Calculated properties

HSE06 predicts that a neutral V_Si center in ZnRh2LaSi (P4/nmm) (simulation box of 30 atoms) has a N(E) within ~0.4 eV of E_F of 0.334 states/eV per atom. PBEsol gives a Zr_Ba center (next to 4 Al and 8 Ga) in ordered BaGa1.5Al0.5 (Fmmm) (1-in-8 replacement) a N(E) within ~0.4 eV of E_F of 0.678 states/eV per atom. PBEsol gives a neutral V_Ti center (site 1 of 2) in ordered Ta1.5Nb0.5TiC3 (P3m1) (simulation box of 48 atoms) a N(E) within ~0.4 eV of E_F of 0.290 states/eV per atom. LDA predicts that TaCs2Cl6 (P-3m1) has a N(E) within ~0.4 eV of E_F of 0.715 states/eV per atom. AM05 gives a Ca_Sr center (next to 12 Rh and 6 Zn) in Zn5Rh5Sr2 (Pmmm) (1-in-4 replacement) a N(E) within ~0.4 eV of E_F of 0.630 states/eV per atom. rVV10 predicts that a Nb_Hf center (site 1 of 2) in TaZrHf2S8 (P2/m) (1-in-4 replacement) has a N(E) within ~0.4 eV of E_F of 0.390 states/eV per atom. TM predicts that a Be_Cu center (site 1 of 2) in famatinite-type Cu3AsSe4 (1-in-12 replacement) has a N(E) within ~0.4 eV of E_F of 0.392 states/eV per atom. r²SCAN gives Sn2Pt9Sb (P4/mmm) a N(E) within ~0.4 eV of E_F of 0.423 states/eV per atom. r²SCAN predicts that FeNi3 (Cm) has a N(E) within ~0.4 eV of E_F of 0.862 states/eV per atom, a spin polarization around the Fermi energy of -67.13 % and a maximum local spin moment of 3.052 μB. In the lab, FeNi3 (Pm-3m) shows an ordered moment of 2.75 μB (for Fe, neutron diffraction). HSE06 gives a neutral In vacancy in AgCu3In (P-1) (30-atom cell) a N(E) within ~0.4 eV of E_F of 0.252 states/eV per atom. r2SCAN+SOC predicts that Al6AuPd5 (P2/m) has a N(E) within ~0.4 eV of E_F of 0.276 states/eV per atom. HSE06 predicts that ZnPtSr (P4/nmm) has a N(E) within ~0.4 eV of E_F of 0.304 states/eV per atom. MS1 predicts that Zr2Pt3PdSi4 (P-4m2) has a N(E) within ~0.4 eV of E_F of 0.367 states/eV per atom. r²SCAN predicts that a neutral V_Mo center (site 1 of 3) in Al4Mo11Nb (I-42m) (simulation box of 32 atoms) has a N(E) within ~0.4 eV of E_F of 0.542 states/eV per atom. PBEsol gives a neutral V_Al center (site 2 of 2) in Al3Zr12Hf (P4/mmm) (simulation box of 32 atoms) a N(E) within ~0.4 eV of E_F of 1.098 states/eV per atom. vdW-DF2 gives CeCuGe (P63/mmc) a N(E) within ~0.4 eV of E_F of 2.288 states/eV per atom, a spin polarization around the Fermi energy of 63.54 % and a maximum local spin moment of 0.779 μB. In the lab, it shows an ordered moment of 1.11 μB (for Ce, 1.5 K, neutron powder diffraction). r²SCAN gives a Pb_Ta center (next to 5 As, 3 P and 3 Ta) in MoTa3As4P4 (Cm) (1-in-9 replacement) a N(E) within ~0.4 eV of E_F of 0.333 states/eV per atom. PBEsol predicts that ordered MnRuRhSi0.5Ge0.5 (P-4m2) has a N(E) within ~0.4 eV of E_F of 0.529 states/eV per atom, a spin polarization around the Fermi energy of 86.74 %, a maximum local spin moment of 3.361 μB and a ΔH_mix relative to MnRuRhGe (F-43m) and MnRuRhSi (F-43m) of 0.203 meV per atom. r²SCAN predicts that Ni4Zr3Ge2Si2 (Immm) has a N(E) within ~0.4 eV of E_F of 0.377 states/eV per atom, a shear modulus (VRH average) of 109.9 GPa, a Hill-averaged Young's modulus of 272.0 GPa, a ν (Hill average) of 0.237, a longitudinal wave velocity of the polycrystalline aggregate of 6.576 km s⁻¹ and a v_t (polycrystal) of 3.860 km s⁻¹. PBEsol predicts that As substituting for Ge (site 3 of 3) in Sr4SiGe3 (Pmm2) (1 in 12) has a N(E) within ~0.4 eV of E_F of 0.455 states/eV per atom. PBEsol predicts that Fr3As (P63/mmc) (remark: doubtful: the average over energy may be far from the value at the Fermi level itself, and can even change the other way) has a N(E) within ~0.4 eV of E_F of 0.675 states/eV per atom. PBEsol predicts that ordered Hf0.5Ti1.5MoC2N (C2) has a N(E) within ~0.4 eV of E_F of 0.373 states/eV per atom and a highest phonon frequency at q = 0 for the cell used in the calculation of 709.3 1/cm. WC predicts that a Ge_In center in InAuHf (P-6m2) (1-in-12 replacement) (remark: doubtful) has a N(E) within ~0.4 eV of E_F of 0.469 states/eV per atom. PBEsol gives a neutral Sn-on-Ag antisite (next to 4 Ag, 4 Au and 4 Sn) in Au3Ag4Sn2 (C2/m) (36-atom cell) a N(E) within ~0.4 eV of E_F of 0.306 states/eV per atom. MS-PBEl predicts that TiFeNiAl (F-43m) has a N(E) within ~0.4 eV of E_F of 0.426 states/eV per atom, a spin polarization around the Fermi energy of 67.23 % and a maximum local spin moment of 0.968 μB. r²SCAN predicts that a neutral Al vacancy (site 3 of 3) in Ba2Ag3InAl4 (P-4m2) (30-atom cell) has a N(E) within ~0.4 eV of E_F of 0.516 states/eV per atom. HSE12s predicts that a Ge_Sb center in Pd2ZrSb (P63/mmc) (1-in-8 replacement) has a N(E) within ~0.4 eV of E_F of 0.435 states/eV per atom. PBEsol predicts that a Re_Mn center in Al2Au3Mn (C2/m) (1-in-6 replacement) (remark: not the ground state) has a N(E) within ~0.4 eV of E_F of 0.377 states/eV per atom, a spin polarization around the Fermi energy of -7.79 %, a total magnetization of the cell of 19.85 μB and a maximum local spin moment of 3.835 μB. HSEsol predicts that a Ga_Si center (next to 6 Pt and 3 Zr) in Pt4Zr3Si4 (C2/m) (1-in-12 replacement) has a N(E) within ~0.4 eV of E_F of 0.249 states/eV per atom. PBEsol predicts that a neutral V_Si center in Hf5C3Si2 (C2/m) (simulation box of 30 atoms) has a N(E) within ~0.4 eV of E_F of 0.323 states/eV per atom. PBEsol gives Zn4NbTi (F-43m) a N(E) within ~0.4 eV of E_F of 0.968 states/eV per atom. OFR2 predicts that Pd substituting for Rh (4-fold site) in YRh6Si4 (P-6m2) (1 in 18) has a N(E) within ~0.4 eV of E_F of 0.368 states/eV per atom.